| compound | symmetry | system | method | result | expt. |
|---|---|---|---|---|---|
| SnSi3 | P3m1 | ε_biax = -0.8% in the (0001) plane | DFT-PBEsol | elastic constant C44 35.22 GPa; energy relative to the unstrained cell 1.719 meV/atom; mean in-plane stress, positive in tension -1.478 GPa; Poisson's ratio (Hill average) 0.277; longitudinal speed of sound in a polycrystal 5.996 km/s; transverse speed of sound in a polycrystal 3.331 km/s | - |
| IrCu | P4/mmm | - | DFT-r2SCAN | elastic constant C44 107.7 GPa; Drude plasma energy (mean over directions) 7.614 eV; Drude plasma energy (in the basal plane) 8.232 eV; Drude plasma energy (along c) 6.195 eV; resistivity times mean free path, ρλ (mean over directions) 4.412 10⁻¹⁶ Ω m²; resistivity times mean free path, ρλ (in the basal plane) 4.009 10⁻¹⁶ Ω m² | - |
| AlInScN3 | P3m1 | - | PET-OMAD-S (machine-learned potential) | elastic constant C44 102.9 GPa; Poisson's ratio (Hill average) 0.260; longitudinal speed of sound in a polycrystal 7.880 km/s; transverse speed of sound in a polycrystal 4.486 km/s; elastic Debye temperature 674.5 K | - |
| VTi2CN2 | I4/mmm | - | PET-MAD-S 1.6 (machine-learned potential) | elastic constant C44 108.8 GPa; Poisson's ratio (Hill average) 0.252; longitudinal speed of sound in a polycrystal 9.106 km/s; transverse speed of sound in a polycrystal 5.245 km/s; elastic Debye temperature 821.1 K | - |
| defect chalcopyrite Ga2ZnSe4 | - | - | PET-OMAD-S (machine-learned potential) | elastic constant C44 37.34 GPa; highest zone-centre vibration of the computed cell 253.3 cm⁻¹; Poisson's ratio (Hill average) 0.230; longitudinal speed of sound in a polycrystal 3.820 km/s; transverse speed of sound in a polycrystal 2.263 km/s; elastic Debye temperature 260.5 K | - |
| face-centered cubic Ag | - | - | DFT-PBEsol | elastic constant C44 53.58 GPa; Drude plasma energy (mean over directions) 9.209 eV; resistivity times mean free path, ρλ (mean over directions) 8.332 10⁻¹⁶ Ω m²; Poisson's ratio (Hill average) 0.366; longitudinal speed of sound in a polycrystal 3.929 km/s; transverse speed of sound in a polycrystal 1.809 km/s | C44 46.5 GPa (single crystal, 300 K), plasma energy 9.2 eV (Drude plasma energy), Poisson's ratio 0.37 (polycrystal, 295 K), longitudinal speed of sound 3.6 km/s (approximate), transverse speed of sound 1.59 km/s (polycrystal, 293 K) |
| silver subfluoride (Ag2F) | P-3m1 | - | PET-OMAD-S (machine-learned potential) | elastic constant C44 16.81 GPa; Poisson's ratio (Hill average) 0.384; longitudinal speed of sound in a polycrystal 3.883 km/s; transverse speed of sound in a polycrystal 1.684 km/s; elastic Debye temperature 233.1 K | - |
| graphite (C) | P63/mmc | - | rev-vdW-DF2 | elastic constant C44 3.67 GPa; Poisson's ratio (Hill average) 0.211 | C44 4.5 GPa (graphite), Poisson's ratio 0.31 (graphite, polycrystal, 298 K, isotropic graphite, extrapolated to zero porosity) |
| soda niter (NaNO3) | - | - | PET-OMAD-S (machine-learned potential) | elastic constant C44 16.40 GPa; Poisson's ratio (Hill average) 0.271; longitudinal speed of sound in a polycrystal 4.638 km/s; transverse speed of sound in a polycrystal 2.599 km/s; elastic Debye temperature 371.3 K | C44 11.3 GPa (nitratine, single crystal, 298 K), longitudinal speed of sound 5.31 km/s (298 K) |
| BaAlGeH | P3m1 | - | DFT-PBEsol | elastic constant C44 43.65 GPa; Poisson's ratio (Hill average) 0.188; longitudinal speed of sound in a polycrystal 4.670 km/s; transverse speed of sound in a polycrystal 2.895 km/s; elastic Debye temperature 346.4 K | - |
| ZnKP | P63/mmc | - | PET-OMAD-S (machine-learned potential) | elastic constant C44 16.56 GPa; Poisson's ratio (Hill average) 0.216; longitudinal speed of sound in a polycrystal 4.848 km/s; transverse speed of sound in a polycrystal 2.919 km/s; elastic Debye temperature 334.5 K | - |
| NbHfCN | P3m1 | - | MACE-MPA-0 (machine-learned potential) | elastic constant C44 128.6 GPa; Poisson's ratio (Hill average) 0.259; longitudinal speed of sound in a polycrystal 6.681 km/s; transverse speed of sound in a polycrystal 3.810 km/s; elastic Debye temperature 557.1 K | - |